Calculated properties

α-AlF3 | r2SCAN, of the electrons alone, at long wavelengths | birefringence: 0.002 | refractive index: 1.398 [experiment: refractive index 1.38 (at 589 nm)]
Br4ClO3Y (space group Pc) | r2SCAN, of the electrons alone | birefringence: 0.628 | refractive index: 2.022
vacancy-ordered double perovskite Cs2SnBr6 (space group Fm-3m) | r2SCAN, of the electrons alone | birefringence: 0.000 | refractive index: 1.838
BaAg2GeS4 (space group I222) | r2SCAN, of the electrons alone, at long wavelengths | birefringence: 0.200 | refractive index: 2.458
B2CaO6Si (space group R-3) | HSE06, of the electrons alone, at long wavelengths | birefringence: 0.090 | refractive index: 1.699
ClNSi (space group Pmmn) | r2SCAN, of the electrons alone | birefringence: 0.191 | refractive index: 1.980
KBeBO3 (space group C2/m) | r2SCAN, of the electrons alone, at long wavelengths | birefringence: 0.067 | refractive index: 1.562
Ca2SbTe4Tl (space group Cmmm) | r2SCAN, of the electrons alone | birefringence: 0.291 | refractive index: 4.134
francium lanthanum oxide (FrLaO2) (space group P3121) | HSE06, of the electrons alone, at long wavelengths | birefringence: 0.030 | refractive index: 1.778
CNNbO3 (space group P21/m) | r2SCAN, of the electrons alone | birefringence: 0.316 | refractive index: 1.937
lead hafnium sulfide (Pb2HfS4) (space group Cmce) | r2SCAN, of the electrons alone, at long wavelengths | birefringence: 0.196 | refractive index: 3.134
ordered Cs2.5K0.5As (space group P4/mmm) | r2SCAN, of the electrons alone, at long wavelengths | birefringence: 0.057 | refractive index: 2.599
rubidium indium telluride (RbInTe2) (space group I4/mcm) | r2SCAN, of the electrons alone, at long wavelengths | birefringence: 0.431 | refractive index: 2.536
BrIPb (space group Pnma) | r2SCAN, of the electrons alone | birefringence: 0.207 | refractive index: 2.540
CdCu2GeS4 (space group Pc) | r2SCAN, of the electrons alone, at long wavelengths | birefringence: 0.068 | refractive index: 2.827
ordered Sr0.5Ca0.5As (space group P-62m) | r2SCAN, of the electrons alone, at long wavelengths | birefringence: 0.786 | refractive index: 2.776
Li2O3Si (space group Cmc21) | r2SCAN, of the electrons alone, at long wavelengths | birefringence: 0.023 | refractive index: 1.603 [experiment: refractive index 1.611 (at 589 nm, greatest principal value, quoted from Merwin in Kracek)]
C2MgO5Ta (space group C2/m) | r2SCAN, of the electrons alone, at long wavelengths | birefringence: 0.195 | refractive index: 1.870
lead tin bromide (PbSn2Br6) (space group C2/m) | r2SCAN, of the electrons alone | birefringence: 0.251 | refractive index: 2.328
zinc-blende Ge0.5Si0.5 | r2SCAN, of the electrons alone, at long wavelengths | birefringence: 0.000 | refractive index: 3.587
ZrNI (space group Ama2) | r2SCAN, of the electrons alone, at long wavelengths | birefringence: 0.528 | refractive index: 2.363
CN4Ti2 (space group P-3m1) | r2SCAN, of the electrons alone, at long wavelengths | birefringence: 0.303 | refractive index: 3.020
sodium aluminum sulfide (NaAlS2) (space group I4/mcm) | r2SCAN, of the electrons alone, at long wavelengths | birefringence: 0.142 | refractive index: 2.077
potassium copper niobium selenide (KCu2NbSe4) (space group Ama2) | r2SCAN, of the electrons alone, at long wavelengths | birefringence: 0.219 | refractive index: 2.437